DFT results

At the r2SCANh level, FeF₄ (P2₁/c) shows a formation enthalpy of -2.2 eV atom⁻¹.
At the DFT-r2SCAN level, ThGaSi (I4₁md) (no spin) shows a formation enthalpy of -0.6 eV atom⁻¹.
At the DFT-r2SCAN level, Li2NiO2 (Immm) shows a formation enthalpy of -1.7 eV atom⁻¹.
According to DFT-r2SCAN, SrNi₄P₂ (P4₂/mnm) has a formation enthalpy of -0.6 eV atom⁻¹.
As measured, RbBF4 (Pnma) has a formation enthalpy of -1880 kJ/mol (298.15 K, National Bureau of Standards critical evaluation of thermochemical measurements). At the DFT-r2SCAN level, RbBF₄ (F4̄3m) shows a formation enthalpy of -3.2 eV atom⁻¹.
At the HSEsol level, Sr₂SiSe₄ (P2₁) shows a formation enthalpy of -1.6 eV atom⁻¹.
At the DFT-PBE level, NdPdSn (P6̄2m) shows a formation enthalpy of -0.9 eV atom⁻¹.
At the BEEF-vdW level, Pd₃Sn (Pm3̄m) shows a formation enthalpy of -0.5 eV atom⁻¹.
At the HSE06+D3 level, NbOBr₂ (C2) shows a formation enthalpy of -1.6 eV atom⁻¹.
At the DFT-r2SCAN level, CoWN₂ (P6₃mc) (no spin) shows a formation enthalpy of 0.0 eV atom⁻¹.
According to DFT-r2SCAN, LiMgFeF₆ (P3̄1c) has a formation enthalpy of -3.1 eV atom⁻¹.
At the DFT-r2SCAN level, Li2AgSn (F-43m) shows a formation enthalpy of -0.4 eV atom⁻¹.
At the DFT-r2SCAN level, LiRhHg (I4mm) shows a formation enthalpy of -0.1 eV atom⁻¹.
According to DFT-HSE06, NaLi₃(SO₄)₂ (C2) has a formation enthalpy of -1.9 eV atom⁻¹.
According to DFT-PBE, TlYbI3 (Cmcm) has a formation enthalpy of -1.2 eV atom⁻¹.
According to DFT-r2SCAN, KLaSiS4 (P21) has a formation enthalpy of -1.7 eV atom⁻¹.
At the r2SCAN+U level, maricite NaMnPO₄ (Pnma) shows a formation enthalpy of -2.5 eV atom⁻¹.
At the r2SCAN+rVV10 level, Ba₃(O₂)F₄ (C2/m) shows a formation enthalpy of -3.5 eV atom⁻¹.
According to DFT-r2SCAN, Sm₂Zn₆As₇ (R3̄m) has a formation enthalpy of -0.6 eV atom⁻¹.
At the r2SCAN+rVV10 level, Cs3Mo2Br9 (P63/mmc) shows a formation enthalpy of -1.4 eV atom⁻¹.
According to DFT-PBE, GeSi₂Se₄S₂ (Fdd2) has a formation enthalpy of -0.4 eV atom⁻¹.
According to r2SCAN+rVV10, Fe₂B₂O₅ (P1̄) has a formation enthalpy of -2.0 eV atom⁻¹.
According to r2SCAN+rVV10, Rb2WNCl5 (I4/mmm) has a formation enthalpy of -1.6 eV atom⁻¹.
At the DFT-r2SCAN level, YCo₃Ni₂ (Cmmm) shows a formation enthalpy of -0.1 eV atom⁻¹.
According to DFT-r2SCAN, Zr₂GaC (P6₃/mmc) has a formation enthalpy of -0.8 eV atom⁻¹.
According to r2SCAN+rVV10, MgTiO (P3m1) has a formation enthalpy of -1.9 eV atom⁻¹.
At the DFT-r2SCAN level, Sc₄Sn₃S₁₂ (P2/m) shows a formation enthalpy of -1.3 eV atom⁻¹.
According to DFT-r2SCAN, MgTiCu₂ (I4/mmm) has a formation enthalpy of -0.1 eV atom⁻¹.
At the DFT-PBE level, CuScF6 (P21/c) shows a formation enthalpy of -2.6 eV atom⁻¹.
According to DFT-PBEsol, ZrNbRu2As2 (P-4m2) has a formation enthalpy of -0.5 eV atom⁻¹.
At the DFT-r2SCAN level, LiCaAu₂P₂ (P3̄m1) shows a formation enthalpy of -0.7 eV atom⁻¹.
At the DFT-r2SCAN level, La₃ReN₅ (I4/mcm) shows a formation enthalpy of -1.3 eV atom⁻¹.